We ran HSE06@PBE on monoclinic ordered Ga0.75Al0.25N (#8) (-2.4% axial strain in the [001] direction) and found that its calculated band gap is 3.7 eV. As measured, Ga0.75Al0.25N (alloy) has an optical gap of 4.2 eV (film, nanostructure, 10 K, approximate absorption edge, waveguide layer in GaN quantum dot heterostructure, photoluminescence excitation).
When rhombohedral CsLaS2 (#166) is calculated with r2SCAN, the calculated band gap is 2.9 eV.
When cubic tetrabromogermane (#215) is calculated with LDA, the calculated band gap is 2.1 eV.
We ran SCAN on rhombohedral Li2NbBiO6 (#148) (biaxial ε∥ = +0.75%, (0001) plane) and found that its calculated band gap is 1.5 eV.
When trigonal ordered In0.25Ga0.75S (#156) (biaxial ε∥ = +1%, (0001) plane) is calculated with vdW-DF-cx, the calculated band gap is 1.2 eV.
We ran PBE0 on hexagonal indium(II) telluride (#187) and found that its calculated band gap is 1.4 eV. Experiment gives InTe (tetragonal TlSe-type, I4/mcm) a band gap of 0.4 eV (77 K, scanning tunnelling spectroscopy).
We ran HSE03 on hexagonal Cd4As2Se (#187) and found that its calculated band gap is 0.0 eV.
We ran rSCAN on WC-type NbN (P-6m2) (at 12 GPa) and found that its calculated band gap is 0.0 eV. In the lab, NbN (phase not stated) at ambient pressure shows a band gap of 0 eV (a metal, no gap).
We ran LDA on cubic IrCu3 (#225) (keeping the CoCu3 lattice) and found that its calculated band gap is 0.0 eV.
When trigonal Cs2MnNiI6 (#164) (-3.6% axial strain in the [1-100] direction) is calculated with B3LYP, the calculated band gap is 2.5 eV.
We ran PBE0@PBE on MgSiO3 (C2/m) and found that its calculated band gap is 7.5 eV. In experiments on MgSiO3 (enstatite, Pbca), the band gap is 8.8 eV (300 K, normal-incidence specular reflectance).
We ran HSE06@PBE on CaMgO4 (P21/c) and found that its calculated band gap is 5.8 eV.
When monoclinic Sc2In3AlN6 (#8) is calculated with LDA, the calculated band gap is 1.1 eV.
We ran HSE06 on 6H-SiC (P63mc) and found that its calculated band gap is 2.9 eV. Experimentally, it has a band gap of 3.0 eV (6H, 298 K).
We ran HSE06@PBE on tetragonal ordered In0.75Ga0.25S (#97) (at 0.5 GPa) and found that its calculated band gap is 0.7 eV.
When SnSi3Ge4 (Amm2) (at 4 GPa) is calculated with GFN1-xTB (tight binding), the calculated band gap is 0.0 eV.